Calculated properties

Formula, Symmetry, System, experiment, Theory, Result
Au2 Ba1 Ge1 Se4, C222₁, -, -, "the study of doping limits (r2SCAN+rVV10, against HSE06's band edges)", n-type dopability limit below the conduction-band minimum (CBM) 0.52 eV
Er1 P1 Pd1, Pnma, -, -, r2SCAN, B_0 130 GPa
MoP₂ (molybdenum diphosphide), Cmc2₁, -, -, r2SCAN, magnetic moment 0.00 μB/atom
iseite (Mn₂Mo₃O₈), -, -, "ordered moment 4.2 μB (for Mn, 2 K, neutron powder diffraction)", HSE06, maximum local moment m_max 4.20 μ_B; volume magnetization μ_0M 0.00 T; energetic preference for ferromagnetism over the lowest-lying alternative ordering -22 meV per magnetic atom
S1 Te2 Y2, Fddd, -, -, r2SCAN+rVV10, magnetic moment 0.00 μB/atom
CrB-type vanadium monoboride, -, -, -, "derived from r2SCAN, and from the RPA on the lowest face (on RPBE's orbitals, with r2SCAN's relaxation)", shear modulus × atomic spacing / surface energy (RPA) 14.1
In1 Na1 S2, I4̄2d, -, -, evGW0 from r2SCAN, evGW0 direct band gap 3.86 eV
Sb3 Se2 Te1, P3̄m1, -, -, r2SCAN+D4, magnetic moment 0.00 μB/atom
Al31 As24 Ir1 Sb8, Cm, NM calculation, -, r2SCAN+rVV10, theoretical energy band gap 0.18 eV
C4 Co1 Sc3, Immm, (110) surface plane, -, r2SCAN+rVV10, specific surface energy 2.13 J m-2
W₂B (ditungsten boride), I4/mcm, -, -, r2SCAN, B_0 349 GPa
Cu2 Mg1 S1 Se3 Si1, Cm, "neutral S vacancy defect (Vac_{S}), S-rich limit", -, r2SCAN, ΔE_f 3.28 eV
8H hexagonal perovskite Ba₂CrTaO₆, -, -, -, r2SCAN, B_0 152 GPa
SiF₄ (silicon tetrafluoride), I4̄3m, (411) surface plane, -, r2SCAN+rVV10, specific surface energy 0.13 J m-2
ordered Mg₀.₅Hg₀.₅Te, R3m, -, -, r2SCAN, density 5.76 g/cm³; formation energy ΔE_cp relative to the most competing phases 11 meV per atom; atomisation energy per atom 2.30 eV per atom
Ga2 Se5, C2/m, -, -, HSE06, theoretical energy band gap 1.53 eV
S2 Sc4 Sn1, I4₁/amd, -, -, r2SCAN+rVV10, density 4.08 g/cm³; formation energy ΔE_cp relative to the most competing phases 163 meV per atom; atomisation energy per atom 5.16 eV per atom; D(E_F) 0.76 per eV per atom
C1 Sn3 Zr5, P6₃/mcm, -, -, r2SCAN, magnetic moment 0.00 μB/atom
YPO4, P21/c, -, "YPO4 (I41/amd): optical gap 8.55 eV (powder, 7 K, exciton peak in VUV luminescence excitation spectrum)", HSE06, theoretical E_g^dir 7.63 eV
Ce2In, P63/mmc, -, -, r2SCAN+rVV10, density 7.44 g/cm³; formation energy ΔE_cp relative to the most competing phases 14 meV per atom; atomisation energy per atom 4.15 eV per atom
Heusler Co2MnGa, Fm-3m, (110) surface, -, r2SCAN, ΔE_O* (r2SCAN) -0.915 eV
AlPO4, I-4, -, volume 12.94 Å³/atom (diffraction), r2SCAN+rVV10, average volume per atom 14.8 Å³/atom
Au4 Cd2 Sr1, I4/mmm, (211) surface plane, -, r2SCAN, specific surface energy 0.78 J m-2
Ba3 N8 O6 P6, P3̄, -, -, HSE06, magnetic moment 0.00 μB/atom